DFT results

At the r2SCAN0 level, Nowotny–Juza LiZnP shows a volume per atom of 15.5 Å^3/atom. Experimentally, LiZnP (F-43m) has a volume of 16.08 Å³/atom (diffraction).